Simulation summary

When delafossite copper indium oxide [#166] (strained +3.6% in shear between [11-20] and [1-100]) is calculated with PET-MAD-S 1.6 (machine-learned potential) (remark: without LO-TO splitting), the highest optical phonon frequency at Γ is 660 cm⁻¹. When unstrained CuInO2 (3-layer polytype, R-3m) is measured, the highest zone-centre phonon is 678 cm⁻¹ (powder, Raman).